Computed values

RPBE predicts that NbFeSb (F-43m) has an incompressibility of 157 GPa.
In the lab, Cs4PbBr6 (R-3c) shows a volume of 42.74 Å³/atom (293 K, diffraction). rev-vdW-DF2 gives zero-dimensional perovskite Cs4PbBr6 (R-3c) a volume of 42.1 Å3/atom.
Experimentally, Sm2O3 (C2/m) has a formation enthalpy of -3.779 eV/atom (powder, 298.15 K, assessed combustion and solution calorimetry). RPBE gives Sm2O3 (C2/m) an E_f of -3.21 eV/atom.
In the lab, SiAs2 (Pbam) shows a formation enthalpy of -11.1 kJ/mol (298 K, direct synthesis drop calorimetry). B3LYP gives pyrite-type SiAs2 an E_f of 0.24 eV/atom.